Task: estimate the HSE06 result for a neutral platinum-site vacancy in TiPtAl (P6_3/mmc, no. 194) (36 atoms per supercell).
Answer: density of states within about 0.4 eV of the Fermi level 0.512 states/eV per atom

Q: What does LDA give for AgHg2InS4(010) (Cm, no. 8) (thickness t = 4.1 Å)?
A: The ionization energy is 6.02 eV.

Q: What does BEEF-vdW give for NiSi2 (Fm-3m)?
A: The density of states within about 0.4 eV of the Fermi level is 0.343 states/eV per atom.

Task: estimate the r²SCAN result for Ba2SrIn3Sn3H3 (R3, no. 146).
Answer: energy of formation -0.56 eV/atom

Task: estimate the PBEsol result for copper at the cobalt position (site 3 of 4) in Ta2MoCo9 (P4/mmm, no. 123) (1 in every 36 substituted).
Answer: substitution energy 0.58 eV

Q: What does LDA give for a (001)-oriented film of Pt2Cu (thickness ≈ 11 Å, Al substituted for the outermost Pt)?
A: The work function is 4.73 eV.

Q: What does PBEsol give for mercury at the indium position (12-fold site) in LaFeIn5 (P4/mmm, no. 123) (1 in every 20 substituted) (remark: not the ground state)?
A: The substitution energy is 0.00 eV.

Q: What does PBEsol give for Cu substituting for Co in YCo2AlC (Cmcm) (1 in 12)?
A: The substitution energy is 0.73 eV.

Task: estimate the SevenNet-0 (machine-learned potential) result for Rh3CoRu4 (P2/m, no. 10).
Answer: energy of formation 0.07 eV/atom

Task: estimate the optB88-vdW result for platinum at the germanium position in Hf3Ge2 (P4/mbm, no. 127) (1 in every 12 substituted).
Answer: density of states within about 0.4 eV of the Fermi level 0.714 states/eV per atom

Q: What does HSE06 give for Fe substituting for Co (site 2 of 2) in Hf3Zr3Co4Si6 (Amm2) (1 in 12)?
A: The density of states within about 0.4 eV of the Fermi level is 0.509 states/eV per atom.

Q: What does r²SCAN+D3(BJ) give for Cl substituting for I in Cs5Br3I2 (C2/m) (1 in 6)?
A: The calculated widest gap near the Fermi level is 4.545 eV and the calculated gap between filled and empty levels is 4.545 eV.

Q: What does mBJ give for Hg substituting for In in Ba2In2O5 (P4/mmm) (1 in 8) (remark: doubtful)?
A: The calculated widest gap near the Fermi level is 0.554 eV.
As measured, Ba2In2O5 (Ima2) has an optical gap of 2.94 eV (at an unstated temperature, by diffuse reflectance spectroscopy, on a polycrystal).

Q: What does r²SCAN+rVV10 give for TlInF3 (I4/mmm, no. 139)?
A: The volume is 18.2 Å³/atom.

Task: estimate the HSE06 result for Bi substituting for Si in CaHfSiO5 (C2/c) (1 in 4).
Answer: calculated widest gap near the Fermi level 2.657 eV, calculated gap between filled and empty levels 1.477 eV, net spin moment of the cell 1 μB and largest spin moment on one atom 0.273 μB

Task: estimate the HSE06 result for Y2Sc5N7(001) (C2/m, no. 12) (thickness t = 14.3 Å).
Answer: mean distance to the nearest neighbour 2.155 Å, distance between the film's outermost nuclei 13.30 Å and shortest distance between two atoms 1.985 Å

Q: What does r²SCAN give for InAl5N5As (P3m1)?
A: The lattice constant a is 3.276 Å and the lattice constant c is 16.53 Å.

Q: What does HSE06 give for ZrSnO4 (I4_1/a, no. 88)?
A: The density is 6.674 g/cm³, the mean distance to the nearest neighbour is 1.998 Å, the lattice constant a is 5.073 Å, the lattice constant c is 10.59 Å, the mean distance from Zr to its 4 nearest neighbours is 2.130 Å and the mean distance from Sn to its 4 nearest neighbours is 1.972 Å.

Task: estimate the GAM result for Mg4NiZn (Fmmm, no. 69).
Answer: density of states within about 0.4 eV of the Fermi level 0.412 states/eV per atom

Task: estimate the optB86b-vdW result for selenium at the sulfur position in a sheet of ZrS2 (2.08% Se substitution).
Answer: electron affinity 5.37 eV

Task: estimate the r²SCAN result for Cu2PbS2Se (Cm, no. 8).
Answer: density 5.984 g/cm³, mean distance to the nearest neighbour 2.353 Å and mean distance from Pb to its 4 nearest neighbours 2.720 Å

Q: What does PET-MAD-S 1.6 (machine-learned potential) give for LaZrSi(100) (P4/nmm, no. 129) (thickness t = 6.4 Å)?
A: The surface energy is 1.40 J/m2.

Q: What does HSE06 give for the (101) surface of Fe3Pt2Pd (P4/mmm) (10.4 Å film)?
A: The net moment is 1.83 μB/atom.

Q: What does r²SCAN give for TaV3O10 (P1, no. 1)?
A: The density is 5.451 g/cm³, the mean distance to the nearest neighbour is 1.746 Å, the lattice constant a is 4.718 Å, the lattice constant b is 5.369 Å, the lattice constant c is 6.511 Å and the mean distance from Ta to its 6 nearest neighbours is 1.994 Å.